InGaSe2 in P-3m1, sheet, 2 layers; HSE03; ionisation energy: 5.8 eV
(11-20)-oriented rhombohedral ordered Mg0.5Zn0.5Se surface in R3m, no. 160, film 8.2 angstroms in thickness; HSE06@PBE; ionisation energy: 6.6 eV
(11-20)-oriented rhombohedral B2NP surface in R3m, no. 160, film 5.8 angstroms in thickness; DFT-PBEsol; ionisation energy: 5.4 eV
hexagonal ordered InSe0.5S0.5 in P63mc, no. 186, isolated sheet, 1-layer; HSE06@PBE (remark: doubtful); ionisation energy: 6.6 eV
(110)-oriented zinc-blende titanium monocarbide surface, film 5.0 angstroms in thickness; LAK; ionisation energy: 3.5 eV
ZrSn2S6, isolated sheet; SCAN; ionisation energy: 7.0 eV
trigonal ZnI2O6 in P3, no. 143, isolated sheet, 2-layer; PBE+D3 (remark: doubtful); ionisation energy: 5.1 eV
Mo2SSe3 in C2/m, sheet, 1 layer; r²SCAN+rVV10 (remark: doubtful); ionisation energy: 5.8 eV
(100)-oriented orthorhombic hafnium germanate surface in Cmmm, no. 65, film 9.9 angstroms in thickness; HSE06@PBE; ionisation energy: 9.0 eV
B2AlP2As in P3m1, (11-20) surface, 3.5 Å film; DFT-HSE06; ionisation energy: 6.0 eV
W2S3Te in Pmn21, sheet, 2 layers; HSE06@PBE (remark: doubtful); ionisation energy: 5.9 eV
(010)-oriented orthorhombic ordered Ge0.5Si0.5O2 surface in Cmmm, no. 65, film 6.1 angstroms in thickness; DFT-PBE; ionisation energy: 8.1 eV
Sn3ZnO4, isolated sheet; DFT-r2SCAN (remark: doubtful); ionisation energy: 5.2 eV
(11-20)-oriented trigonal Na2PtC2 surface in P-3m1, no. 164, film 4.5 angstroms in thickness; DFT-PBE; ionisation energy: 3.0 eV
(110)-oriented tetragonal CaGeN2 surface in I-42d, no. 122, film 3.8 angstroms in thickness; PBEsol+D3(BJ); ionisation energy: 4.4 eV
(100)-oriented theta-aluminum oxide surface, film 17.4 angstroms in thickness; BLYP; ionisation energy: 6.7 eV
α-germanium monoselenide, isolated sheet, 3-layer; DFT (LDA); ionisation energy: 4.8 eV; vs observed: GeSe (orthorhombic layered, Pnma): ionisation energy = 5.48 eV (XPS)
wurtzite GaSb in P63mc, (11-20) surface, 6.6 Å film; DFT-PBE; ionisation energy: 4.9 eV; vs observed: GaSb (F-43m): ionisation energy = 4.8 eV (photoemission threshold)
CuPt-ordered GaAlAs2 in R3m, (11-20) surface, 4.1 Å film; DFT-r2SCAN; ionisation energy: 5.7 eV
aluminum monosulfide, Ge_Al defect in a sheet, 1/18 substitution; DFT-HSE06 (remark: doubtful); ionisation energy: 4.0 eV
(11-20)-oriented trigonal Sn2PbSeTe2 surface in P3m1, no. 156, film 4.4 angstroms in thickness; HSE06@PBE; ionisation energy: 4.9 eV
(001)-oriented monoclinic KVSe2 surface in C2/c, no. 15, film 5.2 angstroms in thickness; DFT-PBEsol; ionisation energy: 4.0 eV
hexagonal Hg3AsSe4I in P63mc, no. 186, isolated sheet, 1-layer; DFT (LDA) (remark: doubtful); ionisation energy: 6.0 eV
Sb4AsTe4Br in Cm, sheet, 1 layer; PBE+D3(BJ) (remark: doubtful); ionisation energy: 5.3 eV